rhombohedral AlAgS₂ (No. 160) by PET-MAD-S 1.6 (machine-learned potential) → atomic volume 18 A^3/atom [measured: AlAgS2 (P3m1): volume 18.14 Å³/atom (diffraction)]